Simulation summary

PET-OMAD-S+D3(BJ) (machine-learned potential) gives indium gallium aluminum antimonide (In₂Ga₃AlSb₆) (space group P3m1) (sheared by +4.5% between the [11̄00] and [112̄0] axes) an energy relative to the unstrained structure of 4.683 meV/atom and a τ of 1.123 GPa. DFT-r2SCAN gives the Rh-Ni-Al compound RhNiAl₂ (space group P4/mmm) a lowest optical-branch frequency at the BZ center (negative for an imaginary mode) of 157.4 1/cm. DFT-r2SCAN gives alpha-Sc (under 3 GPa) an atomic volume of 23.7 Å3/atom. In experiments on Sc (P63/mmc) at ambient pressure, the volume is 25.00 Å³/atom (diffraction). DFT-PBE predicts that ordered Mg₀.₅Zn₀.₅Se (space group P3m1) (uniaxial [112̄0] strain of +2.25%) has an electron band mass of 0.13 m₀. DFT-PBEsol gives strontium titanium niobium oxide (Sr₂TiNbO₆) (space group P4/mmm) ((110)-plane biaxial strain: -0.8%) a density of states within about 0.2 eV of the Fermi energy of 0.205 states/eV per atom, an energy relative to the unstrained structure of 2.230 meV/atom and a mean in-plane normal stress in the tension-positive convention of -3.348 GPa. r2SCAN+rVV10 gives tantalum tungsten sulfide (TaWS₄) (space group Cm) a density of states within about 0.2 eV of the Fermi energy of 0.379 states/eV per atom. DFT-PBE gives ordered Ga₀.₇₅Al₀.₂₅P (space group Pmm2) (uniaxial [001] strain of -1%) a mh* (harmonic average over directions) of 0.242 m₀, an energy relative to the unstrained structure of 0.655 meV/atom and a uniaxial stress (tension positive) of -0.924 GPa. SevenNet-0 (machine-learned potential) gives ordered Si₀.₅Ge₂.₅P₄ (space group Pm) a lowest optical-branch frequency at the BZ center (negative for an imaginary mode) of -109.9 1/cm. DFT-PBE predicts that the Co-Pt-Cu compound CoPt₂Cu (space group I4̄m2) has a density of states within about 0.2 eV of the Fermi energy of 0.975 states/eV per atom, a ⟨vF⟩ of 2.811 10⁵ m/s, a spin polarisation in the vicinity of the Fermi level of -53.66 % and a largest on-site spin moment of 1.898 μ_B. MACE-MPA-0 (machine-learned potential) gives tantalum zirconium silicide (TaZrSi₂) (space group R3̄m) ((0001)-plane biaxial strain: +2%) an energy relative to the unstrained structure of 6.700 meV/atom and a mean in-plane normal stress in the tension-positive convention of 2.940 GPa. GW (G0W0 from PBE) predicts that B4 MgO has a computed band-gap energy of 5.84 eV. As measured, MgO (Fm-3m) has a band gap of 7.8 eV (direct). DFT-PBE predicts that a two-dimensional structure of copper chloride (CuCl₂) (uniaxial ΔL/L0 = -3% along the in-plane direction orthogonal to a shortest lattice vector) has a WF of 6.48 eV. PBE+U gives ordered Mg₀.₅Cd₀.₂₅Zn₀.₂₅O (space group P3m1) (under 3 GPa) a lowest optical-branch frequency at the BZ center (negative for an imaginary mode) of 53.24 1/cm. DFT-PBEsol predicts that K2TaNbO6 (space group Pm) (-0.75% biaxial strain in the (001) plane) has an energy relative to the unstrained structure of 1.366 meV/atom and a mean in-plane normal stress in the tension-positive convention of -2.440 GPa. DFT-r2SCAN predicts that a two-dimensional structure of platinum sulfide (PtS₂) has a computed band-gap energy of 2.04 eV. DFT-PBEsol gives ordered W₀.₅Mo₀.₅O₃ (space group Imma) an E_form of -2.08 eV atom⁻¹.